Cs2NaFeF6 (Fm-3m): calculated and measured properties

### Volume
| source | value | notes |
|---|---|---|
| DFT-HSE06 | 17.03 Å³/atom | calculated |
| DFT-r2SCAN | 16.55 Å³/atom | calculated |
| DFT-PBEsol | 16.46 Å³/atom | calculated |
| PBE+U | 16.97 Å³/atom | calculated |
| MACE-MPA-0+D3(BJ) (machine-learned potential) | 17.5 Å³/atom | calculated |
| PET-OMat-S (machine-learned potential) | 17.49 Å³/atom | calculated |
| SevenNet-0 (machine-learned potential) | 17.46 Å³/atom | calculated |
| CHGNet 0.3.0 (machine-learned potential) | 17.5 Å³/atom | calculated |
| DFT (LDA) | 15.25 Å³/atom | calculated |
| MACE-MPA-0 (machine-learned potential) | 18 Å³/atom | calculated |
| optB88-vdW | 16.58 Å³/atom | calculated |
| SevenNet-l3i5 (machine-learned potential) | 17.36 Å³/atom | calculated |
| DFT-PBE | 17.51 Å³/atom | calculated |
| r2SCAN+U | 16.58 Å³/atom | calculated |
| lab | 16.68 Å³/atom | diffraction |

### Lattice constant a
| source | value | notes |
|---|---|---|
| DFT-HSE06 | 8.799 Å | calculated |
| DFT-PBEsol | 8.7 Å | calculated |
| DFT (LDA) | 8.481 Å | calculated |
| lab | 8.739 Å | diffraction |